First-principles data

- MgMnF4 in Cmmm, +3% uniaxial strain along [010]: LDA (VWN) total magnetic moment per atom 0.83 μ_B/atom
- PtIrMn6N2 in No. 123: DFT (LDA) (remark: doubtful) total magnetic moment per atom 1.22 μ_B/atom
- Fe3Sn in Pm-3m, on the lattice of Fe3Ga: DFT-PBEsol total magnetic moment per atom 1.55 μ_B/atom [experimental value: unstrained Fe3Sn (P63/mmc): saturation moment per atom 1.7 μB (single crystal, 2 K, SQUID magnetometry)]
- cubic Heusler GaMn3: vdW-DF-C09 (remark: not the ground state) total magnetic moment per atom 0.65 μ_B/atom [experimental value: GaMn3 (cubic D0_3, Fm-3m): saturation moment per atom 0.133 μB (film, 300 K, on V-buffered MgO, possible atomic disorder)]